r2SCAN-L predicts that PdNiIn [P4/nmm] has a density of states within about 0.2 eV of the Fermi level of 0.588 states/eV per atom.
r²SCAN gives Li4AgAu3O4 [C2/m] a bulk modulus of 74 GPa.
BEEF-vdW gives Pb$_3$SnS$_4$ [R$\bar{3}$m] (+2.4% equibiaxial strain in (0001)) (remark: without LO-TO splitting) a top optical phonon of 218 cm⁻¹.
HSE predicts that RhPdAg$_4$ [Pmmm] (remark: without LO-TO splitting) has a top optical phonon of 181 cm⁻¹.
rSCAN gives tungsten digermanide [I4/mmm] a density of states within about 0.2 eV of the Fermi level of 0.214 states/eV per atom and a mean Fermi velocity of 4.608 10⁵ m/s.
PET-OMat-S (machine-learned potential) predicts that Ga$_2$AlPSb$_2$ [P3m1] (+1% equibiaxial strain in (10$\bar{1}$0)) has a volume of 27.4 Å³ per atom.
GGA-PBEsol predicts that Rh$_3$AuAl$_4$ [P4/mmm] has an energy of formation of -0.89 eV per atom.
r²SCAN gives AgZn$_3$InS$_5$ [P1] (under 2 GPa) a theoretical band gap of 1.82 eV.
GGA-PBEsol gives InSnBi [F$\bar{4}$3m] a volume of 32.7 Å³ per atom.
DFT-LDA gives In$_2$Au$_4$SbBi [Fmmm] a theoretical band gap of 0.00 eV.
HSE gives Fe$_2$BiSbO$_8$ [Immm] (uniaxially strained by +2.4% along [100]) a net moment of 0.00 μB per atom.
GGA-PBEsol predicts that AgAsN$_2$ [I$\bar{4}$2d] has a shear modulus (Hill average) of 44.92 GPa, a Young's modulus (Hill average) of 122.3 GPa, an elastic constant C11 of 198.3 GPa, an elastic constant C12 of 125.4 GPa, an elastic constant C13 of 125.0 GPa and an elastic constant C33 of 177.2 GPa.
GGA-PBEsol predicts that LiBaN [Pnma] has a lowest optical phonon at the zone centre (negative if imaginary) of 30.77 cm⁻¹, a mean lattice thermal conductivity at 300 K of 2.605 W/(m K) and a mean lattice thermal conductivity at 300 K with a single isotope of each element of 2.621 W/(m K).
r²SCAN predicts that InN [F-43m] (-4.5% biaxial strain in the (110) plane) (remark: without LO-TO splitting) has a top optical phonon of 501 cm⁻¹. Experiment gives InN (F-43m) a highest zone-centre phonon of 457 cm⁻¹ (film, Raman scattering).
HSEsol predicts that YScAg [I4mm] has a density of states within about 0.2 eV of the Fermi level of 0.802 states/eV per atom and a mean Fermi velocity of 2.992 10⁵ m/s.
optPBE-vdW gives YRh [P6$_3$/mmc] an energy of formation of -0.81 eV per atom. As measured, YRh (Pm-3m) has a formation enthalpy of -152 kJ/mol (298 K, high temperature calorimetry).
PBEsol+DMFT predicts that Ti$_4$NbCo [P4/mmm] has a largest lasting moment of a d shell in the paramagnet of 0.327 μB, a largest instantaneous moment of a d shell of 1.780 μB and a mass enhancement of the quasiparticles of 1.273.
r²SCAN gives NiCuIn [F-43m] (on the lattice of NiAuIn) a mean distance to the nearest neighbour of 2.601 Å and a mean distance from the Cu site to its 4 nearest neighbours of 2.601 Å.
GGA-PBEsol gives wurtzite InP [P63mc] (-0.8% biaxial strain in the (11-20) plane) an energy relative to the unstrained cell of 1.401 meV/atom and a mean in-plane stress, positive in tension of -1.007 GPa.
AM05 gives CaCuP [P63/mmc] a lowest optical phonon at the zone centre (negative if imaginary) of 106.0 cm⁻¹.
HSEsol gives TaInS$_2$ [P$\bar{6}$m2] ([0001] axis strained by +2.4%, remaining dimensions unchanged) a density of states within about 0.2 eV of the Fermi level of 0.315 states/eV per atom and a mean Fermi velocity of 5.408 10⁵ m/s.
GGA-PBEsol predicts that BeCd2Te3 [Cc] has a density of 5.797 g/cm³, a mean distance to the nearest neighbour of 2.557 Å, a lattice constant a of 7.538 Å, a lattice constant b of 13.20 Å, a lattice constant c of 7.490 Å and a β of the conventional cell of 108.6 °.
rVV10 gives AgHS [Aem2] (ε$_{biax}$ = +1.5% in the (100) plane, all other strains zero) a theoretical smallest direct gap of 2.145 eV.
GGA-PBEsol predicts that AlGeO$_3$ [P$\bar{3}$1m] has an elastic constant C13 of 66.10 GPa, an elastic constant C33 of 197.2 GPa, an elastic constant C44 of 43.72 GPa, a Poisson's ratio (Hill average) of 0.278, a longitudinal speed of sound in a polycrystal of 7.423 km/s and a transverse speed of sound in a polycrystal of 4.120 km/s.
HSE06+D3 gives GaSeBr [P2$_1$/m] a theoretical band gap of 2.98 eV.
HSE predicts that RbLiCd3O4 [Cm] (+0.5% uniaxial strain along [010]) has a theoretical smallest direct gap of 2.085 eV, an energy relative to the unstrained cell of 0.091 meV/atom and a uniaxial stress, positive in tension of 0.356 GPa.
GGA-PBEsol gives Mg$_2$ScWO$_6$ [C2/m] a theoretical band gap of 0.00 eV.
r2SCAN-L predicts that SrAgSi$_3$ [I4mm] (remark: doubtful: it includes the strain energy of another functional's geometry) has an energy of formation of -0.12 eV per atom.
GGA-PBEsol predicts that Nb$_5$Ga [P2/m] (uniaxially strained by -0.75% along [100]) (remark: doubtful: it relaxed to a cell whose proportions differ from the given one's by over 8%) has a lowest optical phonon at the zone centre (negative if imaginary) of 97.55 cm⁻¹.
r²SCAN predicts that RbLaAu$_2$Br$_6$ [R3] has a density of 5.520 g/cm³, a mean distance to the nearest neighbour of 2.917 Å, a lattice constant a of 7.473 Å, a lattice constant c of 20.48 Å and a mean distance from the Au site to its 6 nearest neighbours of 2.889 Å.
HSE gives Ti$_2$GeN [P6$_3$/mmc] a density of states within about 0.2 eV of the Fermi level of 0.370 states/eV per atom.
HSE predicts that Be2Si2BiSb3 [C2] has a mean electron mass of 0.30 electron masses.